Simulation summary

NiCu<sub>2</sub>Zn in #123 was studied in r2SCAN, where its density of states within about 0.2 eV of the Fermi energy equals 0.274 states/eV per atom and its average Fermi velocity equals 6.531 10⁵ m/s.
Within LDA, an ultrathin sheet of ordered TiS<sub>0.5</sub>Se<sub>1.5</sub> (-1.5% uniaxial strain in its plane, at right angles to a shortest lattice vector) is found to have an a-axis lattice constant of 3.402 Å, a cell length b of 5.812 Å, a ⟨d<sub>NN</sub>⟩ of 2.435 Å, a distance between the outermost atomic planes of 3.152 Å, a d<sub>min</sub>(Se–first shell) of 2.496 Å and a distance from selenium to the furthest atom in its first coordination sphere of 2.535 Å.
Within HSE06@PBE, SiO<sub>2</sub> in #46 (at 4 GPa) is found to have a theoretical bandgap of 7.60 eV. In the lab, SiO2 (hexagonal, P3121) at ambient pressure shows a band gap of 8.9 eV (direct).
Within r2SCAN, BaPbTi2O6 in Amm2 is found to have a m<sub>e</sub>* of 0.84 m0.
PdPtTe<sub>2</sub> in #164 was studied in PBEsol, where its density of states within about 0.2 eV of the Fermi energy equals 0.509 states/eV per atom.
Within PBE+D4, InP is found to have an atomic volume of 25.6 A^3/atom. As measured, it has a volume of 25.03 Å³/atom (diffraction).
ordered In<sub>0.5</sub>Ga<sub>0.25</sub>Al<sub>0.25</sub>Sb in #156 was studied in PET-MAD-S 1.6 (machine-learned potential), where its elastic stiffness coefficient c<sub>44</sub> equals 19.38 GPa.
Within MACE-MPA-0 (machine-learned potential), RuNiAl<sub>2</sub> in #99 is found to have a formation enthalpy of -0.68 eV atom⁻¹.